{"formula": "wurtzite CdSe", "sg": "P6₃mc", "xc": "mBEEF", "atomic volume [Å³ per atom]": 29.3, "observed": "volume 28.05 Å³/atom (diffraction)"}
{"formula": "Bi₃La₃SbY", "sg": "Amm2", "xc": "PET-OMat-S (machine-learned potential)", "atomic volume [Å³ per atom]": 35.2}
{"formula": "N₃WY", "sg": "Ama2", "xc": "HSE06", "atomic volume [Å³ per atom]": 14.7}
{"formula": "K2NiF4-type O₄SnSr₂", "sg": "I4/mmm", "xc": "HSE06", "atomic volume [Å³ per atom]": 14.8}
{"formula": "YSc2GaC", "sg": "P4/mmm", "xc": "PET-OMAD-S (machine-learned potential)", "atomic volume [Å³ per atom]": 19.0}
{"formula": "Cu₅Mg", "sg": "C2/m", "xc": "r2SCAN", "atomic volume [Å³ per atom]": 12.4}
{"formula": "ordered Ge₀.₅Sn₀.₅STe", "sg": "C2/m", "xc": "rev-vdW-DF2", "atomic volume [Å³ per atom]": 25.6}
{"formula": "Mn2CoS5O", "sg": "Cm", "xc": "r2SCAN+rVV10", "atomic volume [Å³ per atom]": 16.8}
{"formula": "Ge₂PtS₂Te₂", "sg": "C2/m", "xc": "HSE06+D3", "atomic volume [Å³ per atom]": 23.9}
{"formula": "NiSn₂Sr", "sg": "P2₁/m", "xc": "SevenNet-0 (machine-learned potential)", "atomic volume [Å³ per atom]": 24.9}
{"formula": "CrNbTe₅", "sg": "P2₁/m", "xc": "PBEsol", "atomic volume [Å³ per atom]": 26.1}
{"formula": "HfNbRh₆", "sg": "P4/mmm", "xc": "r2SCAN", "atomic volume [Å³ per atom]": 14.7}
{"formula": "Li₂PbS₂Se", "sg": "Cmc2₁", "xc": "PET-OMAD-S (machine-learned potential)", "atomic volume [Å³ per atom]": 23.6}
{"formula": "Ba2CdP2", "sg": "Ibam", "xc": "PBEsol", "atomic volume [Å³ per atom]": 29.7}
{"formula": "Cu₂GeSSe₂", "sg": "Cm", "xc": "r2SCAN", "atomic volume [Å³ per atom]": 20.4}
{"formula": "Mn₂S₈Zr₃", "sg": "C2/m", "xc": "PBEsol", "atomic volume [Å³ per atom]": 20.1}
{"formula": "Zr2TiS3Se3", "sg": "R3", "xc": "rev-vdW-DF2", "atomic volume [Å³ per atom]": 22.6}
{"formula": "Ge₃NiPdRu₂Si", "sg": "Cm", "xc": "HSE06", "atomic volume [Å³ per atom]": 14.3}
{"formula": "Pd4InGa5", "sg": "Cm", "xc": "r2SCAN", "atomic volume [Å³ per atom]": 16.8}
{"formula": "Hf₂Se₆Sn", "sg": "C2/m", "xc": "rVV10", "atomic volume [Å³ per atom]": 26.5}
{"formula": "AgPd₅", "sg": "C2/m", "xc": "r2SCAN+SOC", "atomic volume [Å³ per atom]": 15.3}
{"formula": "Ge₄Nb₃Ti₃", "sg": "Amm2", "xc": "PET-OMat-S (machine-learned potential)", "atomic volume [Å³ per atom]": 16.6}
{"formula": "F₆Li₂Sn", "sg": "P321", "xc": "r2SCAN+D3(BJ)", "atomic volume [Å³ per atom]": 11.1}
{"formula": "RuWO5", "sg": "Pmma", "xc": "r2SCAN+rVV10", "atomic volume [Å³ per atom]": 12.9}
{"formula": "Al₂CoTi", "sg": "R3̄m", "xc": "PBEsol", "atomic volume [Å³ per atom]": 14.1}
{"formula": "MoNb₂Si₂", "sg": "P4/mbm", "xc": "PBEsol", "atomic volume [Å³ per atom]": 15.1}
{"formula": "Ag₂S₄SnZn", "sg": "Pmc2₁", "xc": "PBEsol", "atomic volume [Å³ per atom]": 22.3}
{"formula": "ordered Hf₁.₅Ti₁.₅Ni₂Zn", "sg": "I4/mmm", "xc": "PBEsol", "atomic volume [Å³ per atom]": 14.9}
{"formula": "In₂Se₄Zn", "sg": "P4̄2m", "xc": "HSE06", "atomic volume [Å³ per atom]": 27.6, "observed": "In2Se4Zn (I-4): volume 26.60 Å³/atom (diffraction)"}
{"formula": "Pd4SnPb", "sg": "Pmn21", "xc": "PET-MAD-S 1.6 (machine-learned potential)", "atomic volume [Å³ per atom]": 17.5}
{"formula": "GeMnSc", "sg": "I4/mmm", "xc": "PET-OMat-S (machine-learned potential)", "atomic volume [Å³ per atom]": 16.8}
{"formula": "Ni₂Pu₂Sn", "sg": "P4/mbm", "xc": "r2SCAN", "remark": "not the ground state", "atomic volume [Å³ per atom]": 20.1}